crystal & symmetry & case & expt. & method & remark & result \\
\hline
RuZn3 & I4/mmm & no spin & RuZn3 (I4/mmm): volume 13.80 Å³/atom (293 K, diffraction) & r2SCAN meta-GGA & - & V/N 13.4 Å^3/atom \\
AgHg$_{2}$GaSe$_{4}$ & Cm & - & - & Boltzmann equation in r2SCAN+rVV10 & - & average phonon linewidth-to-frequency ratio at 300 K from the Boltzmann transport equation with r2SCAN 8.70 % \\
ordered Sn$_{0.875}$Ge$_{0.125}$O$_{2}$ & Immm & - & - & HSE06 hybrid DFT & - & net magnetization 0.00 μB/atom \\
CsPO$_{2}$N$_{2}$H$_{4}$ & P4$_{3}$2$_{1}$2 & - & - & an optimally tuned hybrid (PBE-based) & - & optimally tuned α$_{SR}$ 36.6 %; ⟨r²⟩ − ⟨r⟩² of the Wannier function used for tuning 2.13 Å² \\
Fe$_{4}$CoSi & P4/mmm & - & - & r2SCAN meta-GGA & - & formation enthalpy -0.16 eV per atom \\
Ce$_{2}$Pt$_{3}$Al$_{5}$ & Cmc2$_{1}$ & - & - & r2SCAN meta-GGA & - & V/N 18.6 Å^3/atom \\
NiVTe2 & P-3m1 & - & - & Meep, on r2SCAN & - & wire-grid extinction ratio (ER) at λ = 248 nm 38.5 dB; WGP transmittance at 248 nm 43 % \\
Hf5ZnSb3 & P63/mcm & (11-22) surface & - & r2SCAN+rVV10 & - & γ$_{surf}$ 1.70 J/m² \\
LiAlSi & F$\bar{4}$3m & - & - & r2SCAN meta-GGA & - & computed energy band gap 0.71 eV \\
HfAsSe & Immm & (0 1 0) slab & - & r2SCAN meta-GGA & - & work function 4.95 eV \\
CdSiN$_{2}$ & Pna2$_{1}$ & - & - & r2SCAN's bands fitted to HSE06's (with spin-orbit coupling) & - & E$_{g}$ of the adopted band structure in HSE06 with spin-orbit interaction 2.81 eV \\
BiNiIO$_{6}$ & P312 & - & - & r2SCAN+U & - & V/N 12.9 Å^3/atom \\
La$_{3}$ZnSn$_{2}$ & Cmcm & - & - & r2SCAN+rVV10 & - & mass density 6.51 g/cm3; ΔE vs. competing phases 65 meV/atom; atomisation energy per atom 4.30 eV per atom; DOS at E$_{F}$ 0.54 per eV per atom \\
Ti$_{2}$TaGe$_{2}$ & P4/mbm & - & - & r2SCAN meta-GGA & - & shear modulus G 98 GPa; Young modulus 245 GPa \\
CaCuAl$_{4}$ & Cmcm & - & - & r2SCAN+rVV10 & - & bulk modulus K 79 GPa \\
GeAs$_{2}$S$_{6}$ & R3 & (11$\bar{2}$0) slab & - & r2SCAN+rVV10 & perhaps lowered by a distortion & γ$_{surf}$ 0.24 J/m² \\